GeSiB5 [P21/c]; r2SCAN; net magnetic moment 0.00 μB per atom
Gd2BeSiO6 [#148]; r2SCAN; largest atomic moment 6.87 μB; magnetisation 0.00 T; lead of parallel spins over the best other order -2.4 meV per magnetic atom
BaPd2Sn [P63/mmc], (10-13) surface; r2SCAN; work function 3.28 eV
Pd3AuBi2Sb6 [#148]; r2SCAN; net magnetic moment 0.00 μB per atom
Li11N4H (10-10) [#186]; r2SCAN; ionization potential 2.34 eV
SiS2 [#15]; r2SCAN; formation energy -0.73 eV per atom [measured: SiS2 (Ibam): formation enthalpy = -250 kJ/mol (298 K, thermochemical tables)]
ordered Hg0.25Cd0.5Zn0.25Te [#115]; r²SCAN+rVV10; bulk modulus 45 GPa
ordered Hf1.5Zr0.5N [#12]; r2SCAN; volume 15.7 Å³ per atom
SrNb6O16 (010) [#38]; r²SCAN+rVV10 (remark: a learned potential puts a cut that couldn't be used 0.30 J/m² lower; the crystal distorts in a learned potential); semilocal electron affinity 4.22 eV; semilocal ionisation energy 6.42 eV
Ba6Sr4V6O25 [#143]; r2SCAN; density 4.44 g/cm³; energy above competing phases 27 meV/atom; cohesive energy 5.99 eV/atom
Ba4RuO6 [#139]; r2SCAN; bulk modulus 100 GPa
bixbyite Al2O3 [#206]; DD-r²SCANH; computed band gap 9.32 eV [measured: Al2O3 (α, R-3c): band gap = 8.8 eV (300 K)]
tetragonal BaWO4; r²SCAN+rVV10; shear modulus 27 GPa; Young's modulus 71 GPa
LiNiVO4 [#91]; r²SCAN, with faces that a learned potential relaxed and DFT didn't; formation energy of a 5 nm particle, from slabs that a learned potential relaxed and DFT didn't -2.110 eV per atom
In2AlP3 [#36]; HSE06 with spin-orbit coupling where it matters, at 300 K; density-of-states mass of the holes in HSE06 0.72 mₑ
Al5H6C3(PO4)5 [P21]; HSE06; formation energy -2.17 eV per atom
Ba2IrNbO6 [#194], K_Ba; the study of a defect (r²SCAN, against HSE06's band edges); defect's formation energy in mid-gap, under the growth that favours it -0.75 eV
Co16Si15As [#146], no spin; r2SCAN; density 7.03 g/cm³; cohesive energy 5.07 eV/atom; states at Fermi level 0.162 per eV per atom
Sr3SiO [P63/m], F on O's site; a hydrogen-like model (on r²SCAN's band mass) (remark: a hydrogen-like estimate); F's donor level below the conduction-band bottom, by HSE06 0.01 eV; defect's deepest level by HSE06, from the nearer band edge 0.01 eV
Y3AmGe3 [#161]; r2SCAN; shear modulus 38 GPa; Young's modulus 95 GPa
Ni4Al3Si5 [R3m]; OFR2; density 4.69 g/cm³; states at Fermi level 0.25 per eV per atom
ScPd2Zn [#139]; r2SCAN; volume 15.6 Å³ per atom
Co2ScAl3O8 [#4]; r²SCAN+U; formation energy -2.85 eV per atom
ordered Ge0.5Si0.5SbAs [#62]; HSE06; computed band gap 1.57 eV
SrTh3N4 (01-18) [#166]; r2SCAN; surface energy 0.96 J/m²
scheelite-type LuVO4 [I41/a]; r²SCAN+U; volume 11.3 Å³ per atom [measured: LuVO4 (I41/amd): volume = 12.80 Å³/atom (298 K, diffraction)]
SrCaLaCu2ZnSi3 (101) [#12]; r2SCAN; surface energy 1.01 J/m²
Mg5Mn2O8 [#71]; HSE06; volume 10.0 Å³ per atom
ordered BeSe0.5S0.5 [#33]; HSE06; volume 15.6 Å³ per atom
Fe13Co3 [#123]; r2SCAN; largest atomic moment 2.84 μB; magnetisation 2.52 T; size of the spin polarisation at Fermi level 47 %; lead of parallel spins over the best other order 195 meV per magnetic atom
Hf8Si7Se9 [P-4m2]; r²SCAN+rVV10; net magnetic moment 0.00 μB per atom
LiVO3 [#2]; r²SCAN+U; net magnetic moment 0.00 μB per atom